First-principles data

r2SCAN meta-GGA predicts that CdScLaZn (F-43m) (remark: without LO-TO splitting) has a highest phonon wavenumber at q = 0 (without LO–TO splitting) of 153 cm^-1. MACE-MPA-0 (machine-learned potential) predicts that NiAs-type BaO (P63/mmc) (-3% biaxial strain in the (11-20) plane) has a frequency of the lowest Γ-point optical mode (negative values denote imaginary frequencies) of 82.59 cm^-1. DFT (PBEsol) predicts that AlAuCa (P4/nmm) (remark: without LO-TO splitting) has a highest phonon wavenumber at q = 0 (without LO–TO splitting) of 282 cm^-1. DFT (PBEsol) predicts that CaIrGa3 (I4mm) has a formation energy per atom of -0.5 eV per atom. mBEEF gives In6NP4As (R3) (remark: doubtful: it includes the strain energy of another functional's geometry) a formation energy per atom of -0.2 eV per atom. DFT-LDA gives Sb3GaSe4Te2 (Cm) (remark: doubtful: the gap is so narrow that the bands may be inverted) a harmonic average of the effective mass of holes over crystal directions of 0.284 m₀. When Mn2La2O3Se2 (I4/mmm) is measured, the optical gap is 1.56 eV (single crystal, dark exciton). HSE06 hybrid DFT predicts that Mn2La2O3Se2 (I4/mmm) has a computed energy band gap of 2.6 eV. SG4 predicts that CaPS3 (R-3) has a conduction-band effective mass of 0.96 m₀. HSE06 hybrid DFT gives SnIn2TeO8 (Cmmm) (pressure: 4 GPa) a computed energy band gap of 2.8 eV. HSE03 gives Ga5FeLa (P4/mmm) (remark: not the ground state; doubtful) an electronic DOS in a window of about ±0.2 eV centered on the Fermi energy of 0.360 states/eV per atom, an arithmetic mean of the Voigt and Reuss shear moduli of 56.51 GPa, a Young's modulus (Voigt–Reuss–Hill average) of 138.9 GPa, a C11 of 166.4 GPa, a C12 of 36.08 GPa and a C13 of 52.57 GPa. r2SCAN meta-GGA gives AgCsTe (P4/nmm) a conduction-band effective mass of 0.33 m₀. In experiments on FeLaO3 (orthorhombic perovskite, Pnma), the ordered moment is 3.9 μB (for Fe). HISS gives rhombohedral FeLaO3 a largest local magnetic moment (spin contribution) of 4.253 Bohr magnetons. SevenNet-0 (machine-learned potential) predicts that MgBa3O (Pm-3m) (under biaxial strain of -2% in the (001) plane) has a frequency of the lowest Γ-point optical mode (negative values denote imaginary frequencies) of 49.10 cm^-1. DFT (PBEsol) gives Eu2Ag2Al (Immm) a transverse sound velocity vt of the polycrystalline aggregate of 1.715 km s⁻¹ and a ΘD (elastic) of 198.0 K. AM05 predicts that NiMnTiHf (P4mm) has an electronic DOS in a window of about ±0.2 eV centered on the Fermi energy of 0.759 states/eV per atom and a mean Fermi velocity ⟨vF⟩ of 3.205 10⁵ m/s. rev-vdW-DF2 predicts that YBaSe2F (P4/mmm) (under biaxial strain of -3% in the (001) plane) has a volume of 26 Å^3/atom. DFT (PBEsol) gives PdCaAs (P-6m2) a formation energy per atom of -1.0 eV per atom. r2SCAN meta-GGA gives InHf3B (Pm-3m) an electronic DOS in a window of about ±0.2 eV centered on the Fermi energy of 0.451 states/eV per atom, an orientationally averaged unscreened plasma frequency of 3.675 eV and a product of resistivity and electron mean free path, averaged over directions of 17.13 10⁻¹⁶ Ω m². Experimentally, GaAgTe2 (I-42d) has a volume of 29.51 Å³/atom (diffraction). PET-OMAD-S (machine-learned potential) predicts that chalcopyrite GaAgTe2 has a volume of 30 Å^3/atom. B1WC gives Al2In2PAs3 (R3m) a computed energy band gap of 1.6 eV. SevenNet-l3i5 (machine-learned potential) predicts that Rh2SrP2 (P3221) has a B0 of 128 GPa. r2SCAN meta-GGA gives Cr2S3 (R-3c) a net magnetization of 1.2 Bohr magnetons per atom. HSE06 hybrid DFT gives PbHgSnS3 (P3m1) (remark: doubtful: it includes the strain energy of another functional's geometry) a formation energy per atom of -0.3 eV per atom. DFT (PBEsol) gives ZnYScAl (F-43m) a ΘD (elastic) of 372.1 K.